{"compound": "BeCd2Te3", "space_group": "Cc", "method": "DFT-HSE06", "calculated band gap [eV]": 2.22}
{"compound": "monoclinic Cs2BaCd2Se4 (cesium barium cadmium selenide)", "space_group": "C2/m", "system": "+3.6% uniaxial strain along [100], other dimensions held", "method": "BEEF-vdW", "energy relative to the unstrained cell [meV/atom]": 5.157, "uniaxial stress, positive in tension [GPa]": 1.195}
{"compound": "monoclinic Y3LuB4 (yttrium lutetium boride)", "space_group": "Cm", "system": "+1.6% biaxial strain in the (001) plane, other dimensions held", "method": "r²SCAN+SOC", "density of states within about 0.2 eV of the Fermi level [states/eV per atom]": 0.586}
{"compound": "LaScCu2O2Te2", "space_group": "P4mm", "method": "DFT-PBEsol", "density [g/cm³]": 6.875, "mean distance to the nearest neighbour [Å]": 2.405, "lattice constant a [Å]": 3.946, "lattice constant c [Å]": 9.280, "mean distance from the La site to its 4 nearest neighbours [Å]": 2.367}
{"compound": "rhombohedral TiSnPtS6 (titanium tin platinum sulfide)", "space_group": "R3", "system": "at 2 GPa", "method": "rev-vdW-DF2", "volume [Å³ per atom]": 19.8}
{"compound": "cubic intermetallic Bi2Pd", "space_group": "Fm-3m", "method": "DFT-r2SCAN", "bulk modulus [GPa]": 82}
{"compound": "GeSi2", "space_group": "I-4m2", "method": "DFT-HSE06", "calculated band gap [eV]": 1.11}
{"compound": "orthorhombic intermetallic NbMo2", "space_group": "Cmmm", "method": "DFT-r2SCAN", "volume [Å³ per atom]": 16.3}
{"compound": "tetragonal intermetallic Ir5Cd", "space_group": "P4/mmm", "method": "PET-OMat-S (machine-learned potential)", "remark": "without LO-TO splitting", "highest zone-center phonon [cm⁻¹]": 192}
{"compound": "Ti3S2Se4", "space_group": "P3m1", "system": "+0.5% biaxial strain in the (0001) plane", "method": "optB88-vdW", "calculated band gap [eV]": 0.00}
{"compound": "hexagonal LuTaAs2 (lutetium tantalum arsenide)", "space_group": "P63/mmc", "method": "DFT-HSE06", "bulk modulus [GPa]": 126}
{"compound": "tetragonal LaAgMoWO8", "space_group": "I-4", "method": "DFT-PBEsol", "mean electronic relative permittivity": 4.858, "long-wavelength refractive index (mean over directions)": 2.204, "birefringence (extraordinary less ordinary index)": -0.021}
{"compound": "cubic intermetallic CdLaAuGa", "space_group": "F-43m", "method": "DFT-HSE06", "lowest optical phonon at the zone centre (negative if imaginary) [cm⁻¹]": 76.56}
{"compound": "orthorhombic TaNi2B4 (tantalum nickel boride)", "space_group": "Immm", "method": "DFT-r2SCAN", "formation energy [eV per atom]": -0.45}
{"compound": "gupeiite (Fe3Si)", "method": "PET-OMat-S (machine-learned potential)", "remark": "without LO-TO splitting", "highest zone-center phonon [cm⁻¹]": 337}
{"compound": "orthorhombic Lu3C (lutetium carbide)", "space_group": "Immm", "method": "PET-OMat-S (machine-learned potential)", "formation energy [eV per atom]": -0.23}
{"compound": "trigonal Ba3SrTa2O9 (barium strontium tantalum oxide)", "space_group": "P-3m1", "system": "+2.4% biaxial strain in the (10-10) plane", "observed": "unstrained Ba3SrTa2O9 (P63/mmc): volume 16.34 Å³/atom (diffraction)", "method": "DFT-r2SCAN", "volume [Å³ per atom]": 16.0}
{"compound": "hexagonal LaRuGe (lanthanum ruthenium germanide)", "space_group": "P63/mmc", "method": "DFT-r2SCAN", "density of states within about 0.2 eV of the Fermi level [states/eV per atom]": 0.681, "Drude plasma energy (mean over directions) [eV]": 4.036, "Drude plasma energy (in the basal plane) [eV]": 4.271, "Drude plasma energy (along c) [eV]": 3.521, "resistivity times mean free path, ρλ (mean over directions) [10⁻¹⁶ Ω m²]": 15.86, "resistivity times mean free path, ρλ (in the basal plane) [10⁻¹⁶ Ω m²]": 14.99}
{"compound": "orthorhombic intermetallic YTiAg4", "space_group": "Cmmm", "method": "HSE12s", "remark": "doubtful: the cells may be in different spin or electronic states, so their differences needn't come from the stated change", "magnetic moment [μB per atom]": 0.20}
{"compound": "AgLiZnTe2", "space_group": "P3m1", "system": "on the lattice of NaLiZnTe2", "method": "DFT-r2SCAN", "lowest optical phonon at the zone centre (negative if imaginary) [cm⁻¹]": 36.01}
{"compound": "rhombohedral intermetallic LaAgZn2", "space_group": "R-3m", "method": "DFT-r2SCAN", "volume [Å³ per atom]": 21.9}
{"compound": "tetragonal In6PAs3Sb2", "space_group": "P-4m2", "method": "DFT-HSE06", "calculated band gap [eV]": 0.23}
{"compound": "tetragonal HfFeNiSi2 (hafnium iron nickel silicide)", "space_group": "I-4m2", "method": "DFT-r2SCAN", "lattice constant a [Å]": 3.711, "lattice constant c [Å]": 9.627, "density [g/cm³]": 8.747, "mean distance to the nearest neighbour [Å]": 2.362, "shortest distance from Si to its first shell of neighbours [Å]": 2.235, "longest distance from Si to its first shell of neighbours [Å]": 2.323}
{"compound": "orthorhombic Sc3GaInN5 (scandium gallium indium nitride)", "space_group": "Imm2", "method": "vdW-DF2", "volume [Å³ per atom]": 12.2}